First-principles data

trigonal TiMoSeTe3 in P3m1, no. 156, Cl_Te (site 1 of 3), 8.33% Cl doping; rev-vdW-DF2 (remark: doubtful); c-axis lattice parameter: 13.42 Å; ΔV/V (per-atom volumes): -2.239 %
Ga5Al2As3Sb4 in R3m, Te substituting for Sb (site 1 of 4), 25% Te; DFT (PBE) (remark: doubtful); c-axis lattice parameter: 74.56 Å; average distance from the impurity site to the 4 nearest atoms: 2.824 Å; ΔV/V (per-atom volumes): 2.706 %
rhombohedral KLiNb2O6 in R3, no. 146; DFT (PBEsol) (remark: doubtful); c-axis lattice parameter: 13.95 Å
monoclinic YCl3 (yttrium(III) chloride) in C2/m, no. 12; PBE+D3(BJ) (remark: doubtful); c-axis lattice parameter: 6.352 Å [experiment: a = 6.92, b = 11.94, c = 6.44 Å (diffraction, on the paper's own axes)]
SnSi4C5 in I-4m2, B substituting for C (site 3 of 3), 20% B; DFT (PBE); c-axis lattice parameter: 23.57 Å; average distance from the impurity site to the 4 nearest atoms: 2.147 Å; ΔV/V (per-atom volumes): 3.352 %
GeSi2C2Sn in P3m1, N substituting for C (next to 3 Si and 1 Sn), 1 in 8; DFT (r2SCAN); c-axis lattice parameter: 8.703 Å; average distance from the impurity site to the 4 nearest atoms: 2.166 Å; ΔV/V (per-atom volumes): 0.756 %
orthorhombic AuCuO in Cmme, no. 67, Pb_Cu, 1 out of 8; DFT (PBEsol); c-axis lattice parameter: 4.375 Å; average distance from the impurity site to the 2 nearest atoms: 2.366 Å
BAs in P63/mmc; rev-vdW-DF2 (remark: doubtful); c-axis lattice parameter: 7.358 Å
wurtzite H4NF, O_N, 12.5% O doping; DFT (r2SCAN) (remark: doubtful); c-axis lattice parameter: 7.143 Å
tetragonal lead titanium oxide, Hf_Ti, 1 out of 6; DFT (PBEsol) (remark: doubtful); c-axis lattice parameter: 4.154 Å
tetragonal ZrNbO4 in P-4m2, no. 115, P_O (next to 2 Nb), 1 out of 16; DFT (PBE); c-axis lattice parameter: 5.600 Å; average distance from the impurity site to the 2 nearest atoms: 2.434 Å; ΔV/V (per-atom volumes): 9.697 %
α-quartz silicon dioxide in P3121, no. 152, F_O, 1 out of 18; DFT (PBE); c-axis lattice parameter: 5.397 Å; average distance from the impurity site to the 2 nearest atoms: 2.095 Å; ΔV/V (per-atom volumes): 6.170 %
rhombohedral ordered Mg0.8Zn0.2O in R-3m, no. 166, F_O (site 3 of 3), 20% F doping; DFT (PBEsol) (remark: doubtful); c-axis lattice parameter: 42.38 Å; ΔV/V (per-atom volumes): 14.96 %
MoTaS3Se in P3m1, I substituting for Se, 1 in 4; PBE+D3(BJ) (remark: doubtful); c-axis lattice parameter: 12.12 Å
rhombohedral InBAsBi in R3m, no. 160, Se_Bi, 25% Se doping; DFT (r2SCAN); c-axis lattice parameter: 20.21 Å; average distance from the impurity site to the 3 nearest atoms: 2.404 Å; ΔV/V (per-atom volumes): 0.038 %
Sb2Te3 in Immm, Bi substituting for Te (site 2 of 4), 16.7% Bi; DFT (PBEsol) (remark: doubtful); c-axis lattice parameter: 22.63 Å
tetragonal tungstic oxide in P4/nmm, no. 129, Nb_W, 25% Nb doping; DFT (r2SCAN) (remark: doubtful); c-axis lattice parameter: 3.918 Å
tetragonal SnCuO2 in P4mm, no. 99; rVV10 (remark: doubtful); c-axis lattice parameter: 4.208 Å; mean spacing of neighbouring layers: 4.208 Å
monoclinic ordered Hf0.5Ti0.5Si2 in Pm, no. 6; DFT (PBEsol) (remark: doubtful); c-axis lattice parameter: 7.181 Å
trigonal ScGe2SbTe5 in P3m1, no. 156, Bi_Ge (site 2 of 2), 1 out of 8; rev-vdW-DF2 (remark: doubtful); c-axis lattice parameter: 17.12 Å
AuBr in P42/ncm; rev-vdW-DF2 (remark: doubtful); c-axis lattice parameter: 12.63 Å [experiment: a = 4.296, c = 12.146 Å (diffraction)]
hexagonal LiCdSn in P63/mmc, no. 194, Zn_Sn, 25% Zn doping; DFT (PBEsol) (remark: doubtful); c-axis lattice parameter: 6.527 Å
Ba6N2SbBi in P-6m2, O substituting for N, 1 in 6; DFT (PBE) (remark: doubtful); c-axis lattice parameter: 6.670 Å; average distance from the impurity site to the 6 nearest atoms: 2.725 Å; ΔV/V (per-atom volumes): -0.646 %
tetragonal hafnium dioxide, F_O, 12.5% F doping, -3% biaxial strain in the (001) plane; DFT (PBE) (remark: doubtful); c-axis lattice parameter: 5.250 Å; ΔV/V (per-atom volumes): -1.724 %